First-principles data

crystal, symmetry, case, functional, remark, static k value, measured
CsPb2F5, "I4/mmm, no. 139", -1.6% axial strain in the [100] direction, DFT (r2SCAN), -, 18.3, -
CsLiTeBrCl5, "P1, no. 1", -, DFT-PBEsol, -, 8.8, -
RbCa2O6I, "R-3, no. 148", -, DFT-PBEsol, -, 9.2, -
SrInAlSe4, P4/nbm, -, r2SCAN+D3(BJ)-ATM, -, 9.2, -
Na2ThP2, P-3m1, +1.5% uniaxial strain along [0001], DFT (r2SCAN), -, 20.5, -
Li2GaScO4, "P2/m, no. 10", -, DFT (r2SCAN), -, 20.7, -
LaZnPO, "R-3m, no. 166", -, r2SCAN+D3(BJ), -, 18.9, -
Pb2Sb2O4BrCl, "Amm2, no. 38", +1.6% axial strain in the [001] direction, DFT-PBEsol, -, 27.8, -
BaMgO2, "P4/nmm, no. 129", -, AM05, -, 23.8, -
chalcopyrite ZnSiP2, I-42d, at 5 GPa, DFT (r2SCAN), -, 11.0, ZnSiP2 (I-42d) at ambient pressure: static permittivity 11.52 (average over crystal directions)
AuAs3O8, "C2/m, no. 12", -, DFT-PBEsol, doubtful, 8.3, -
Mg2SiTeSe3, "Cm, no. 8", -, DFT (r2SCAN), -, 7.4, -